First-principles data

Compound	Space group	Case	Functional	Heat of formation [eV/atom]	experiment
V₃Ge₄Si₂	C222	-	r2SCAN	-0.21	-
Mn2Ni3Sn2	P-4m2	-	r2SCAN	-0.23	-
FeBe4Al	F-43m	-	r2SCAN	-0.19	-
SrMg₂Bi₂	P-3m1	-	r2SCAN+rVV10	-0.75	-
alpha-ZrNI	Pmmn	-	r2SCAN+D4	-1.68	-
Ca₂₆AgS₂₇	I4/mmm	-	r2SCAN	-2.35	-
NaLaSe₂	R-3m	-	r2SCAN+rVV10	-2.01	-
Zr3Ga9H	P-3m1	-	r2SCAN	-0.35	-
GdSI	Pmmn	-	r2SCAN+rVV10	-2.03	-
KRu₂P₂	I4/mmm	-	PBE	-0.64	-
Al₂TeO₆	Fddd	-	r2SCAN+rVV10	-2.37	-
PtTe₂	Pbca	-	r2SCAN+D4	-0.29	PtTe2 (P-3m1): formation enthalpy -14 kcal/mol, or -0.202 eV/atom (298 K)
CaPd₃	P6₃/mmc	-	r2SCAN	-0.48	-
MgNi4As2	P42/mnm	-	r2SCAN	-0.32	-
BaAl₂Te₄	P4/nbm	-	r2SCAN+rVV10	-1.06	-
Ca₂Au₃	Cmcm	-	PBE	-0.74	-
LaAlF₆	R-3	-	r2SCAN+rVV10	-4.20	-
CeAlSi₂	P-3m1	-	r2SCAN	-0.53	-
La3SbS3	Cc	-	r2SCAN	-2.18	-
ZrNiCuSi₂	P4/nmm	-	r2SCAN	-0.69	-
K2Zn3O4	C2/c	-	r2SCAN	-1.59	-
β-YF3-type SmF₃	-	-	r2SCAN	-4.49	formation enthalpy -1669 kJ/mol, or -4.325 eV/atom (298.15 K, calorimetry)
NpOsB₄	Cmmm	-	r2SCAN	-0.55	-
Tl₂SrXeS₂	R-3m	-	rev-vdW-DF2	-0.95	-
La₃Ta₂N₆	I4/mmm	-	r2SCAN	-1.64	-
NiAs-type RhTe	-	-	r2SCAN	-0.34	-
PbLaOSe₂	P4/nmm	-	r2SCAN+rVV10	-1.89	-
Y₂O₂(SeO₃)	P-1	-	r2SCAN	-2.78	-
Zn₃(PO₄)₂	P-1	-	r2SCAN	-2.12	Zn3(PO4)2 (phase not stated): formation enthalpy -2892 kJ/mol (298 K)
Ba₃P₂	R-3c	-	r2SCAN+rVV10	-1.19	Ba3P2 (phase not stated): formation enthalpy -118 kcal/mol (298 K)
Pt₃B₂	R-3c	no spin	r2SCAN+rVV10	-0.24	-
TmAlO₃	P6₃/mmc	-	r2SCAN	-3.62	-